Calculated properties

| compound | symmetry | case | observed | theory | remark | result |
|---|---|---|---|---|---|---|
| γ-silicon nitride | - | - | formation enthalpy -776 kJ/mol, or -1.149 eV/atom (powder, oxide melt drop solution calorimetry) | PBE+D2 | doubtful: it includes the strain energy of another functional's geometry | formation energy -1.09 eV/atom |
| HfGe2SiO8 | C2/m | - | - | DFT (LDA) | - | density 7.024 g/cm³; mean distance to the nearest neighbour 1.831 Å; lattice constant a 8.697 Å; lattice constant b 5.877 Å; lattice constant c 4.441 Å; β of the conventional cell 91.69 ° |
| InGa2N3 | P3m1 | - | - | DFT (PBE) | without LO-TO splitting | highest zone-center phonon 670 cm-1 |
| Mg2GeSe6S | - | free-standing 2D crystal | - | revPBE | - | electron affinity 4.48 eV |
| δ-AuSn | - | - | formation enthalpy -30.5 kJ/mol (at 273 K, by metal solution calorimetry) | DFT (r2SCAN) | - | formation energy -0.13 eV/atom |
| InBe4Au3 | R3 | - | - | SCAN | doubtful: it includes the strain energy of another functional's geometry | formation energy -0.16 eV/atom |
| In3GaSe3S | P3m1 | ε_biax = -4.5% in the (0001) plane | - | PET-OMat-S+D3(BJ) (machine-learned potential) | - | volume 25.6 Å³/atom |
| Sc4SeTe5 | R-3m | - | - | rev-vdW-DF2 | - | volume 28.2 Å³/atom |